First-principles data

cesium hexafluorohafnate (Cs$_{2}$HfF$_{6}$) (space group P$\bar{3}$m1) by r2SCANh => calculated direct gap E$_{g}$^dir 9.32 eV
iron phosphorus trisulfide (FePS$_{3}$) (space group C2/m) by hybrid DFT (HSE06) => average volume per atom 22.4 Å3/atom; vs experimental value: volume = 19.73 Å³/atom (diffraction)
corundum-type titanium(III) oxide (space group R$\bar{3}$c) by rev-vdW-DF2 => lattice constant a 5.080 Å, cell length c 13.894 Å; vs experimental value: a = 5.158, c = 13.611 Å (corundum, 296 K)
RhGa$_{3}$ (space group P4$_{2}$/mnm) by PBE+D3 => average volume per atom 17.2 Å3/atom; vs experimental value: RhGa3 (Cmc21): volume = 15.56 Å³/atom (diffraction)
BiCu$_{3}$O$_{2}$(SeO$_{3}$)$_{2}$Cl francisite by revPBE => calculated direct gap E$_{g}$^dir 0.59 eV
BaHo2ZnO5 (space group Pnma) by PBE0 => lattice constant a 12.265 Å, lattice parameter b 5.676 Å, cell length c 7.041 Å; vs experimental value: a = 12.348, b = 5.715, c = 7.074 Å (diffraction, on the paper's own axes)
Ti2InC (space group P63/mmc) by r2SCAN+rVV10 => incompressibility 142 GPa; vs experimental value: bulk modulus = 148 GPa (MAX phase)
FeB-type lanthanum monosilicide (space group Pnma) by B3LYP => formation energy per atom -0.71 eV per atom; vs experimental value: formation enthalpy = -130 kJ/mol (298 K)
hexagonal MnPtGa by DFT (r2SCAN) => average volume per atom 15.1 Å3/atom; vs experimental value: volume = 15.08 Å³/atom (diffraction)
barite-type lead sulfate by vdW-DF-cx => average volume per atom 13.2 Å3/atom
palladium(II) selenide (PdSe) (space group P4$_{2}$/mbc), r2SCAN-optimized structure by G₀W₀@PBE => calculated direct gap E$_{g}$^dir 0.66 eV
TlAsSe2 (space group P21/c) by BEEF-vdW (remark: it relaxed far from the starting structure) => formation energy per atom -0.27 eV per atom
ytterbium telluride (YbTe) (space group Fm$\bar{3}$m) by PBE+D3 => C33 124 GPa, C44 19.5 GPa, C66 19.5 GPa
nickel oxide (NiO) (space group Fm$\bar{3}$m) by BEEF-vdW => incompressibility 180 GPa; vs experimental value: bulk modulus = 205 GPa (bunsenite, single crystal, 298 K, adiabatic)
orthorhombic yttrium orthoferrite (space group Pnma) by r2SCAN+rVV10 (remark: in its own antiferromagnetic order) => total magnetic moment per atom 0.00 Bohr magnetons per atom
sulvanite-type copper niobium selenide by DFT-PBEsol => formation energy per atom -0.49 eV per atom
Mo2BC (space group Cmcm) by HSE06+D3 => Debye temp. 782 K; vs experimental value: Debye temperature = 529 K (complex orthorhombic, calorimetric, nominal composition)
lutetium monosilicide (LuSi) (space group Cmcm) by DFT (r2SCAN) => average volume per atom 19.8 Å3/atom
zinc-blende boron phosphide by hybrid DFT (HSE06) => calculated E$_{g}$ 1.96 eV; vs experimental value: band gap = 2.0 eV (298 K)
clathrate-I Ba$_{4}$Au$_{3}$Ge$_{20}$ by vdW-DF3-opt2 => average volume per atom 23.9 Å3/atom; vs experimental value: volume = 23.32 Å³/atom (diffraction)
zirconium trisulfide (ZrS$_{3}$) (space group P2$_{1}$/m) by PBE+D3 (remark: without LO-TO splitting) => highest-frequency Γ mode without LO–TO splitting 514 cm-1; vs experimental value: highest zone-centre phonon = 530 cm⁻¹ (ZrSe3 type, Ag mode, S-S pair stretch, Raman)
AsSeI (space group P2$_{1}$/c) by hybrid DFT (HSE06) (remark: it relaxed far from the starting structure) => calculated direct gap E$_{g}$^dir 2.60 eV
L12 Pd$_{3}$Sn by revPBE+D3 => formation energy per atom -0.57 eV per atom
half-Heusler niobium iron antimonide by optB88-vdW => incompressibility 166 GPa